MgPtO3 (space group R3c) by hybrid DFT (HSE06) → computed direct gap Eg^dir 2.82 eV
LaAuO (space group P4/nmm) by r2SCAN+rVV10 → elongation of the equilibrium crystal habit 1, ECS flatness 1.27, percentage of total facet area from the dominant form in the equilibrium morphology 43 %, mean surface energy of the equilibrium morphology 0.91 J/m², energy of formation of a 5 nm nanocrystal -2.256 eV/atom, Wulff shape sphericity Ψ 0.93
MnGeO4 (space group I4_1md) by r2SCAN+U → maximum on-site magnetic moment 2.58 μB, μ0M 0.00 T, energy gain of the FM state over the most stable alternative spin configuration -14 meV per magnetic atom
Ba2ZnS3 (space group Pnma) by r2SCAN+rVV10 → V/N 26.4 Å3/atom; vs measured: volume = 26.74 Å³/atom (diffraction)
LuPdAl (space group Imma) by DFT (r2SCAN) → V/N 18.2 Å3/atom
chalcopyrite CdSiAs2 (space group I-42d) by hybrid DFT (HSE06) → computed direct gap Eg^dir 1.51 eV; vs measured: band gap = 1.55 eV (chalcopyrite, at Γ)
Lu15Bi16ReO48 (space group P1) by DFT (r2SCAN) → E_form -2.43 eV/atom
ordered BeSe0.5S0.5 (space group P-4m2) by the study of doping limits (r2SCAN, against HSE06's band edges) → upper limit of the Fermi level under n-type doping, measured down from the CBM 0.016 eV, lowest Fermi level attainable by p-type doping, referenced to the VBM -0.48 eV
Cu2HgSiTe3S (space group Cm) by hybrid DFT (HSE06) → computed direct gap Eg^dir 0.91 eV, bandgap calculated with spin–orbit coupling (SOC) 0.68 eV
Ba2Sn (space group Pnma) by r2SCAN+rVV10 → magnetic moment 0.00 μ_B/atom
hexagonal WC by DFT-PBEsol → modulus of rigidity (G) 296 GPa, tensile modulus 715 GPa; vs measured: shear modulus = 270 GPa (ceramic, typical value), Young's modulus = 669 GPa (297 K)
Ti8Rh7Al15 (space group Imm2) by DFT (r2SCAN) → modulus of rigidity (G) 94 GPa, tensile modulus 235 GPa
Ba3Al5 (space group P6_3/mmc) by DFT (r2SCAN) → modulus of rigidity (G) 23 GPa, tensile modulus 57 GPa
Zr2CuSb3 (space group P-4m2), (001) face by DFT-PBEsol → E_surf 0.82 J/m²
La4N2Se3 (space group C2/c) by G0W0 with spin-orbit coupling → computed band-gap energy 2.55 eV
Lu2Ge2O7 (space group C2/m) by DFT (r2SCAN) → computed band-gap energy 4.42 eV
Co2MnSb (space group P4/mmm), (111) face, slab: large by DFT (r2SCAN) → r2SCAN-calculated carbon adsorption energy ΔE_C 2.64 eV, ΔE_ads(CO) at the r²SCAN level -1.73 eV, difference in adsorption energy (C minus CO) at the r2SCAN level 4.37 eV
YCu5Si3 (space group Pnma) by DFT (r2SCAN) → E_form -0.33 eV/atom
arsenopyrite-type RuSbS by hybrid DFT (HSE06) → K_HSE06 153 GPa, HSE06 shear modulus G 104 GPa, modulus of elasticity (HSE06) 254 GPa
AlSb (space group F-43m) by QSGW → Eg^dir (QSGW) 2.74 eV; vs measured: smallest direct gap = 2.22 eV (zincblende, 298 K, electroreflectance)
TiW7 (space group Im-3m), Cu interstitial (Cu_{i}) by DFT (r2SCAN) (remark: sensitive to the k-mesh) → interstitial copper binding energy -7.14 eV
rock-salt ZrN, (100) face by DFT (r2SCAN) → E_surf 1.58 J/m²
Nd2O2S (space group P-3m1) by hybrid DFT (HSE06) (remark: 4f moments left out) → magnetic moment 0.00 μ_B/atom
MgB2C2 (space group Pnnm) by G0W0 with the Bethe-Salpeter equation (from r2SCAN) → lowest G₀W₀-BSE excitation energy at Q = 0 2.62 eV, computed Eb of the optical-gap exciton 0.17 eV
CaPdBi (space group Pnma) by DFT (r2SCAN) → magnetic moment 0.00 μ_B/atom
GdSn2 (space group Cmcm), (010) surface by DFT (r2SCAN) → r2SCAN molecular adsorption energy of NH3 -0.91 eV
Sr3Cu2Fe2O5Se2 (space group I4/mmm) by DFT (r2SCAN) → compression modulus 99 GPa
chalcopyrite MgGeAs2, (001) face by DFT (r2SCAN) → E_surf 0.81 J/m²
BiMg2O4 (space group Fd-3m), neutral vacant Mg site (Va_{Mg}) by DFT (r2SCAN) → net magnetic moment of the vacancy supercell relative to the pristine supercell 0.62 μB
BiAl(BO3)2 (space group C2) by DFT (r2SCAN) → volumetric mass density 4.35 g/cm³, ΔE vs. competing phases 25 meV per atom, cohesive energy 5.96 eV/atom
GeSi7 (space group P-43m) by DFT (r2SCAN) → electron effective mass in the lightest direction 0.39 m0, electron effective mass in the heaviest direction 0.39 m0, interband spacing to the next-higher band at the electron band edge 0.40 eV, closest approach in energy of the next band to the lowest conduction band in the vicinity of the CBM 0.30 eV, energy of the lowest opposite-spin conduction state above the conduction band minimum 0.00 eV, mh* along the lightest direction 0.31 m0
La5AuTe4 (space group I4/mmm), (001) face by the study of adsorption in HSE06 (starting from r2SCAN+rVV10's structures) → DFT-HSE06 adsorption energy of atomic oxygen -1.12 eV, DFT-HSE06 adsorption energy of atomic sulfur -1.38 eV, oxygen adsorption energy minus sulfur adsorption energy with the HSE06 hybrid functional 0.258 eV